| formula | space group | case | functional | remark | top optical phonon [cm⁻¹] | expt. |
|---|---|---|---|---|---|---|
| FeCo2PtN (iron cobalt platinum nitride) | P4/mmm | - | SevenNet-0 (machine-learned potential) | without LO-TO splitting | 469 | - |
| intermetallic Mg5Lu | P4/mmm | - | PET-MAD-S 1.6 (machine-learned potential) | without LO-TO splitting | 248 | - |
| Ag4NpO5 (silver neptunium oxide) | I4/m | - | r2SCAN | without LO-TO splitting | 603 | - |
| Ta3Hf3GeSi2 | P-62m | - | PET-OMat-S (machine-learned potential) | without LO-TO splitting | 370 | - |
| intermetallic Mg3TaAu4 | P4/mmm | - | HSE06 | without LO-TO splitting | 259 | - |
| RbY2TlSe4 (rubidium yttrium thallium selenide) | P-6m2 | - | PBEsol | without LO-TO splitting | 226 | - |
| Al6As3Sb2Bi | C2/m | - | SevenNet-0 (machine-learned potential) | without LO-TO splitting | 222 | - |
| MgIrRuFeC | Pmmm | - | PBEsol | not the ground state; without LO-TO splitting | 613 | - |
| Mn4AuC2As | P-6m2 | - | PBEsol | without LO-TO splitting | 635 | - |
| intermetallic Ti8Fe6CoIr | I4/mmm | - | PET-OMat-S (machine-learned potential) | without LO-TO splitting | 348 | - |
| Sc3SnO2 (scandium tin oxide) | P6_3/mmc | - | PBEsol | without LO-TO splitting | 431 | - |
| Ag2PdSe2 (silver palladium selenide) | Cmc2_1 | - | PBEsol | without LO-TO splitting | 217 | - |
| Zn4Be3S6Se | R3m | - | PET-OMat-S (machine-learned potential) | without LO-TO splitting | 600 | - |
| intermetallic NbMo | Pm-3m | - | PET-OMAD-S (machine-learned potential) | without LO-TO splitting | 246 | - |
| α-magnesium pyrovanadate | - | uniaxial strain ε = -2% along [010] | PBEsol | without LO-TO splitting | 993 | - |
| intermetallic PdNiCuIn | Pmmm | - | HSE06 | without LO-TO splitting | 221 | - |
| intermetallic VAg6In | P4/mmm | - | MACE-MPA-0 (machine-learned potential) | not the ground state; without LO-TO splitting | 150 | - |
| Ag5Si (silver silicide) | Amm2 | - | PET-MAD-S 1.6 (machine-learned potential) | without LO-TO splitting | 191 | - |
| LiCo2IO6 | R3 | - | PET-OMat-S (machine-learned potential) | without LO-TO splitting | 583 | - |
| CO2 | R-3c | at 4 GPa | rVV10 | without LO-TO splitting | 2335 | CO2 (alpha-CO2 (cubic), Pa-3): highest zone-centre phonon = 2344 cm⁻¹ (film, 65 K, infrared transmission spectroscopy) |
| Ti3GaC (titanium gallium carbide) | Pm-3m | - | PBEsol | without LO-TO splitting | 722 | - |
| C10H18Br2N4S2Sn | P-1 | P = 1.5 GPa | r²SCAN+D3(BJ) | doubtful: the cells may differ in a second way, such as a distortion that only some of them made, so their differences needn't come from the stated change; without LO-TO splitting | 3443 | - |
| BaEuAg2Cu2Ge4 | C222 | - | SevenNet-0 (machine-learned potential) | without LO-TO splitting | 195 | - |
| intermetallic Mg4AuCu2Al | C2/m | - | PBEsol | without LO-TO splitting | 312 | - |